DFT results

| formula | space group | system | measured | functional | average volume per atom [Å^3/atom] |
|---|---|---|---|---|---|
| hexagonal Au3Ni | P63/mmc | - | - | WC | 15.8 |
| ScInAl2N4 | C2/m | +0.8% biaxial strain in the (100) plane | - | r2SCAN | 10.3 |
| tetragonal NbCsNa2O4 | I-42m | - | - | r2SCAN | 17.9 |
| tetragonal IrTaCa | P4/nmm | - | - | LDA | 22.3 |
| tetragonal ThSiSe | I4/mmm | - | - | PBEsol | 22.8 |
| Sr2Mg2CdAgSn4 | C222 | - | - | HSE06 | 27.5 |
| Ta5Al | Cmmm | - | - | PBEsol | 17.3 |
| hexagonal SnPtLa | P-6m2 | - | SnPtLa (Pnma): volume = 23.63 Å³/atom (diffraction) | r2SCAN | 25.1 |
| Li2CdSnS4 | I-42m | - | Li2CdSnS4 (Pmn21): volume = 22.48 Å³/atom (296 K, diffraction) | PBEsol | 22.2 |
| orthorhombic Pd2Pt | Cmcm | - | - | PBEsol | 14.7 |
| tetragonal ordered Sc0.75Al0.25N | I4/mmm | -1% equibiaxial strain in (001) | - | mBEEF | 10.7 |
| hexagonal ZnPbSSe | P63mc | P = 1 GPa | - | r²SCAN+rVV10+SOC | 24.7 |
| InGaAl4N3P3 | Cm | -1.5% uniaxial strain along [100] | - | PBEsol | 15.6 |
| monoclinic ordered In0.5Ga0.5P0.25Sb0.75 | Cm | P = 1.5 GPa | - | SevenNet-l3i5 (machine-learned potential) | 29.4 |
| rhombohedral FeV3Nb2 | R-3m | - | - | PBEsol | 14.1 |
| cubic TaSc3O | Pm-3m | - | - | HSE06 | 17.4 |